formula; space group; case; method; remark; computed E_gap [eV]; observed
rhombohedral Cd3HgSe8Zn4; R3m; at 4.5 GPa; HSE06; -; 1.26; -
tetragonal AgCdCuSiTe4; I-4; -; HSEsol; -; 1.07; -
HfMoSi2C4; P3m1; on the lattice of TiMoSi2C4; HISS; -; 0.00; -
monoclinic C18H10S2; P2_1/c; -; HSE06+D3(BJ); -; 3.02; -
cubic RuTi3; Fm-3m; -; HSE06; doubtful; 0.00; -
tetragonal Cs2F5KOSn; I4mm; -; r²SCAN; -; 3.64; -
C2H7ClN4O4Te; P-1; -; mBJ; -; 3.27; -
cubic CuF6NiRb2; Fm-3m; -; PBEsol; -; 0.00; -
monoclinic ordered Mo0.75W0.25Se3; Cm; -; vdW-DF-cx; doubtful: the gap is so narrow that the bands may be crossed or inverted; 0.11; -
cubic Al12Mo; Im-3; -; PBEsol; -; 0.00; -
Ti4Co3IrP4; P-43m; on the lattice of Ti4Co3IrAs4; HSE06; -; 1.45; -
Ag2SbGaTe4; Aem2; -; HSE06; -; 0.85; -
orthorhombic AgAl2AuS4; P222_1; -; HSE06; -; 2.40; -
rhombohedral Ca3FeO8Ru; R3m; -; HSE06; -; 0.00; -
MnHgF2; C2/m; +3% biaxial strain in the (001) plane, other dimensions held; HSE06; -; 1.12; -
rhombohedral ordered Zr0.75Ti0.25S2; R-3m; at 2 GPa; LDA; -; 0.18; -
trigonal Cd4Hg2S3Se3; P3m1; -; HSE06; -; 0.97; -
hexagonal ScV2; P6/mmm; +3% biaxial strain in the (0001) plane; GW (G0W0 from PBEsol); -; 0.00; -
orthorhombic CuNaSe; Cmme; -; HSE06; -; 2.89; -
TaMn2Ga; P4/mmm; +3.6% biaxial strain in the (001) plane, other dimensions held; LDA; -; 0.00; -
orthorhombic CdHg3MgSe5; C222; -; HSE06; -; 0.81; -
tetragonal BrNiO3Sr2; P4/nmm; -; HSE06; -; 0.00; -
Sc2Al3BN6; R3; -; LC-ωPBE; -; 9.85; -
tetragonal AgK5O2Se; P4/mmm; +1% uniaxial strain along [001]; HISS; -; 3.29; -
triclinic Au8BiIn2; P-1; +1.6% biaxial strain in the (100) plane; HSE06; -; 0.00; -
HP1-S2Si; -; -2.4% uniaxial strain along [001]; HSE06+D3; -; 4.32; -
orthorhombic Co2Mg4NiRhSb4; I222; -; HISS; -; 0.00; -
tetragonal BrIKRb; P4/mmm; +1.6% biaxial strain in the (110) plane, other dimensions held; r²SCAN; -; 4.61; -
orthorhombic LaN2OTa; Fmmm; started as C2/m; r²SCAN; -; 1.00; LaN2OTa (monoclinic perovskite, C2/m): band gap 1.95 eV (powder, UV-vis diffuse reflectance)
monoclinic RuTa2; C2/m; +1.2% uniaxial strain along [100]; optB88-vdW; -; 0.00; -
rhombohedral As2CrSe6; R3; on the lattice of CrP2Se6; PBEsol+DMFT; -; 0.00; -
rhombohedral In4Se8Sn; R3m; -; HSE06; -; 0.41; -